First-principles data

crystal, space group, case, observed, theory, remark, result
Al4CO4, Cmc21, -1% biaxial strain in the (001) plane, -, GW (G₀W₀@PBEsol), -, computed electronic band gap 5.79 eV
Ca₃In, "Cmcm, #63", -, -, MACE-MPA-0 (machine-learned potential), -, lowest ω_opt(Γ) (< 0 if imaginary) 50.09 cm-1
Pb₂SnZnSe₄, "P4/mmm, #123", on the lattice of Pb2SnZnS4, -, GGA-PBEsol, -, average DOS within approximately ±0.2 eV of the Fermi level 0.123 states/eV per atom
Ti₅N₄, "I4/m, #87", -, -, MACE-MPA-0 (machine-learned potential), -, lowest ω_opt(Γ) (< 0 if imaginary) 186.2 cm-1
Rh₂AgGe, "Fm-3m, #225", -, -, HSE, without LO-TO splitting, highest Γ-point phonon frequency 226 cm-1
rhombohedral LaAlO3, R-3c, "+2% biaxial strain in the (10-10) plane, other dimensions held", -, HSE, -, nearest-neighbor distance averaged over all atoms 2.039 angstrom; shortest bond length from O to its first coordination sphere 1.919 angstrom; longest O–neighbour distance in the first coordination sphere 1.936 angstrom
LaBiO₄, "C2/c, #15", "+1% uniaxial strain along [010], other dimensions held", -, MACE-MPA-0 (machine-learned potential), -, elastic strain energy 0.687 meV per atom; axial stress under uniaxial loading (tensile positive) 1.427 GPa
MgO, "P3m1, #156", -, MgO (Fm-3m): volume = 9.33 Å³/atom (diffraction), r²SCAN, -, cell volume per atom 11.8 Å^3/atom
CsSbF₄, "C2, #5", -, -, PET-MAD-S 1.6 (machine-learned potential), -, ΔH_f -2.72 eV atom⁻¹
Fe₁₃Ge₃, "Pm-3m, #221", +1.5% uniaxial strain along [110], -, GGA-PBEsol, -, cell volume per atom 11.2 Å^3/atom
Sr2AgBi, Fm-3m, -, -, r²SCAN, -, ΔH_f -0.73 eV atom⁻¹
Mn₇Pd₉, "I4/mmm, #139", at 12 GPa, -, r²SCAN, not the ground state, average DOS within approximately ±0.4 eV of the Fermi level 0.306 states/eV per atom; electron spin polarization in an energy window around E_F -19.64 %; highest spin magnetic moment among all atomic sites 4.120 μ_B
Ba₂Mg₄PdPt, "Pm, #6", -, -, HSEsol, -, average DOS within approximately ±0.4 eV of the Fermi level 0.463 states/eV per atom
Sr₄Zr₃O₁₀, "I4/mmm, #139", -, -, rigid-ion Morse (force field), -, B_0 148 GPa
Co₅Pt₆, "Immm, #71", -, -, LDA, -, average DOS within approximately ±0.4 eV of the Fermi level 1.377 states/eV per atom; electron spin polarization in an energy window around E_F -40.05 %; highest spin magnetic moment among all atomic sites 1.825 μ_B
GeSiO₄, "C2, #5", -, -, r²SCAN, -, cell volume per atom 15.3 Å^3/atom
Ti₅Fe, "Cmmm, #65", -, -, r²SCAN, -, B_0 134 GPa
Bi₂S₂Se, "R3m, #160", -, -, LDA, doubtful: the gap is so narrow that the bands may be inverted, average electron effective mass 0.28 m0
Bi₂Ge₃O₉, "P6₃/m, #176", -3.6% biaxial strain in the (11-20) plane, -, r2SCAN+D3(BJ), -, direction-averaged hole mass m_h (harmonic mean) 1.188 m0; elastic strain energy 17.94 meV per atom; mean in-plane stress σ_∥ (positive = tensile) -5.519 GPa
Ag₂UF₈, "I4/mmm, #139", -, -, HSEsol, -, computed E_g^dir 2.871 eV
NaCuZrTe3, Cmcm, -, -, r²SCAN, -, average DOS within approximately ±0.4 eV of the Fermi level 0.146 states/eV per atom
TaNbPdTe₆, "Cm, #8", -, -, MS-B86bl, -, average DOS within approximately ±0.2 eV of the Fermi level 0.290 states/eV per atom
Ti₄MoGeSi₂, "Imm2, #44", "+2.4% biaxial strain in the (001) plane, other dimensions held", -, r²SCAN, -, computed electronic band gap 0.00 eV
ε1-Cu₃Ge, "Pmmn, #59", -, -, r²SCAN, -, cell volume per atom 12.4 Å^3/atom